First-principles data

## Br4GdNa (P2/c, monoclinic)
an estimate of Ce³⁺'s light (PBEsol ΔSCF and a learned potential's force constants, scaled to measurement) results
predicted energy of the 5d–4f luminescence of Ce³⁺: 3.48 eV